Simulation summary

When Mo₃W₂Ta₂ [#12] (ε_biax = -1.6% in the (001) plane) is calculated with BLYP, the computed VBM–CBM gap is 0.00 eV.

When Cr₂FeS₂Se₂ [#12] (ε_biax = -1.6% in the (001) plane) is calculated with PBE, the average volume per atom is 17.0 Å³ per atom.

As measured, In0.5Ga0.5N (alloy, wurtzite, P63mc) has a band gap of 1.75 eV (film, 295 K, optical absorption). We ran PBE on GaInN₂ [#156] (+3% strain applied along the [112̄0] axis) (remark: doubtful: the gap is so narrow that the bands may be crossed or inverted) and found that its computed min. direct gap is 0.033 eV.

When MnCoMg₂O₅ [#46] is calculated with PBE+U, the maximum local spin moment is 3.190 μB.

When defect chalcopyrite cadmium gallium selenide (ε_biax = -2% in the (001) plane) is calculated with PET-OMat-S+D3(BJ) (machine-learned potential), the strain energy E_s is 2.776 meV atom⁻¹ and the average in-plane stress (tensile positive) is -0.893 GPa.

When Si₅CGe₄ [#160] (-2% strain applied along the [0001] axis) is calculated with r2SCAN, the computed VBM–CBM gap is 0.00 eV.

We ran PBE+SOC on TiW [Cmmm] (-0.8% biaxial strain in the (010) plane) and found that its computed VBM–CBM gap is 0.00 eV.

We ran PBE on Sn₂LaKO₆ [#123] (+2% (110) biaxial strain, out-of-plane dimension fixed) (remark: doubtful) and found that its reciprocal of the direction-averaged inverse hole effective mass is 2.116 m_0.

We ran PBEsol on Al₆TeO₁₂ [#148] and found that its bulk modulus B_0 is 223 GPa.

We ran PBE on Co₁₆W₆Ge₆Si [#225] and found that its maximum local spin moment is 0.000 μB.

We ran PBEsol on La2CoHfO6 [P4/mmm] and found that its near-Fermi-level density of states (DOS, window half-width ≈ 0.2 eV) is 0.179 states/eV per atom.

We ran PBE+U on Er2CoO4 [Cmce] and found that its lattice parameter along the a axis is 5.278 angstrom, its unit cell dimension b is 11.60 angstrom and its unit cell dimension c is 5.638 angstrom.